Computed values

Crystal	Symmetry	Case	Method	Remark	Result	lab value
PdNiSi₂ (0 1 0)	Pmn2₁	t_film = 16.1 Å	RPBE	doubtful: it includes the strain energy of another functional's geometry	surface energy 1.41 J m-2	-
ordered HfGe₀.₅Si₀.₅O₄	I-4	neutral O vacancy (V_O) (next to 1 Ge), cell size N_atoms = 24	PBE0@PBE	-	theoretical largest eigenvalue gap in the neighborhood of the Fermi level 5.139 eV; theoretical occupied-unoccupied gap 5.139 eV	-
BaSrO2	R-3m	(11-20) surface, 3.8 Å film	HSE06@PBE	-	theoretical VBM–CBM gap 3.23 eV	-
SrNiO₂ (0 0 1)	Cmcm	t_film = 7.4 Å	GGA-PBEsol	-	CBM depth below vacuum 3.18 eV	-
VS₂	P-3m1	two-dimensional (2D) nanosheet, number of layers: 3	LDA (VWN)	-	electronic density of states near the Fermi level (within about 0.2 eV) 0.675 states/eV per atom	-
ScBN₂	Pmc2₁	-	MACE-MPA-0 (machine-learned potential)	-	volume per atom 9.9 A^3/atom	-
Zr₂Ag	I4/mmm	-	PET-MAD-S 1.6 (machine-learned potential)	-	ΔHf -0.10 eV per atom	-
InGa₂Sb₃	I-4m2	-	PET-MAD-S 1.6 (machine-learned potential)	without LO-TO splitting	top zone-centre optical mode 212 cm⁻¹	-
ordered W₀.₂₅Mo₀.₇₅Se₀.₇₅Te₁.₂₅	P3m1	neutral Se vacancy (V_Se) (site 3 of 3), cell size N_atoms = 36	GGA-PBE	-	total magnetization of the cell 0.100 μB; largest atomic spin magnetic moment 0.033 μB	-
InAlO₃ (11-20)	R3c	t_film = 7.8 Å	GGA-PBE	-	CBM depth below vacuum 4.84 eV	-
LiBeAs	P4/nmm	neutral Be vacancy (V_Be), relative to the pure elements, supercell of 48 atoms	AM05	doubtful: it includes the strain energy of another functional's geometry	defect formation enthalpy ΔHf 1.40 eV	-
K2ReI4Cl2	I4/mmm	-	SevenNet-0 (machine-learned potential)	-	volume per atom 37.6 A^3/atom	-
ordered Sn₀.₅Ge₀.₅Se	P2₁/m	-	SCAN	-	harmonic average of the effective mass of holes over crystal directions 0.238 m_0	-
GeSi₂N₄	I-42d	neutral Si vacancy (V_Si), relative to the pure elements, supercell of 28 atoms	SevenNet-0 (machine-learned potential)	-	defect formation enthalpy ΔHf 10.53 eV	-
TiZn	-	film with its surfaces parallel to the (110) planes, roughly 9 Å in thickness, outermost Zn sites occupied by Ni	GGA-PBEsol	-	average nearest-neighbor distance ⟨dNN⟩ 2.513 angstrom; thickness between the outermost atoms 6.564 angstrom; separation between a replacement atom and the closest atom in the rest of the thin film 2.373 angstrom	-
molysite (FeCl₃)	R-3	two-dimensional (2D) nanosheet, layer number N = 1	rev-vdW-DF2	not the ground state	CBM depth below vacuum 7.04 eV	-
ordered ScAuSn₀.₇₅Ge₀.₂₅	P-43m	-	PET-OMat-S (machine-learned potential)	-	volume per atom 22.5 A^3/atom	-
ordered W₀.₅Mo₀.₅S₂	C2/m	-	PBE+D3(BJ)	-	volume per atom 17.3 A^3/atom	-
TiNbS4	Cmmm	(100) surface, 12.5 Å film	GGA-PBEsol	-	average nearest-neighbor distance ⟨dNN⟩ 2.356 angstrom; distance between the top and bottom atomic planes of the slab 11.68 angstrom; shortest interatomic contact 2.281 angstrom	-
BiSbSe₂Te	R-3m	two-dimensional (2D) nanosheet, number of layers: 3	HSE06@PBE	-	theoretical lowest direct band-gap energy E_dir 0.795 eV	bulk BiSbSe2Te (tetradymite solid solution, R-3m): band gap 0.3 eV (77 K, scanning tunneling spectroscopy)
WReO₆	P4/mmm	Nb dopant on a W site (Nb_W), 1 in every 4 substituted	r2SCAN meta-GGA	doubtful: it includes the strain energy of another functional's geometry	substitution energy E_sub -0.47 eV	-
In3GaP4	P-4m2	neutral P vacancy (next to 4 In), under +1.6% of biaxial strain in the (001) plane (on the ordered crystal's own axes), 32-atom cell, from the pure elements	GGA-PBE	-	defect formation enthalpy ΔHf 2.43 eV	-
SnSSe	P2/m	two-dimensional (2D) nanosheet, number of layers: 2	PBE+D3(BJ)	-	cleavage energy Ecl 0.35 J m-2	-
Pt₂Si₃C₃Sn₂	P3m1	N dopant on a C site (N_C) (next to 1 Si), 1 in every 12 substituted	GGA-PBEsol	-	electronic density of states near the Fermi level (within about 0.4 eV) 0.229 states/eV per atom	-
Cd₂ZnS₂Se	I-4m2	-	r2SCAN+D4	doubtful: it includes the strain energy of another functional's geometry	ΔHf -0.83 eV per atom	-
YCu₄Al₈	Immm	neutral Al vacancy (V_Al) (10-fold site), cell size N_atoms = 26	GGA-PBEsol	-	electronic density of states near the Fermi level (within about 0.4 eV) 0.267 states/eV per atom	-
β-Sn₃N₄ (0001)	-	t_film = 3.5 Å	PET-OMat-S (machine-learned potential)	-	surface energy 0.79 J m-2	-
ordered Ge₀.₅Si₀.₅O₂ (0 1 0)	Cc	t_film = 4.4 Å	GGA-PBE	-	CBM depth below vacuum 4.16 eV	-
WGeSi	Cmmm	-	GGA-PBE	-	theoretical VBM–CBM gap 0.00 eV	-
3R-MoSSe	R3m	two-dimensional (2D) nanosheet, number of layers: 2	r2SCAN+rVV10	doubtful	ionization potential (IP) 6.04 eV	-
ordered Sn₀.₅Ge₀.₅O₂ (0 1 0)	Pmn2₁	t_film = 9.3 Å	DFT-LDA	-	ionization potential (IP) 8.35 eV	-
La₄O₄TeSe	P2/m	-	PBEsol+D3(BJ)	-	theoretical VBM–CBM gap 1.62 eV	-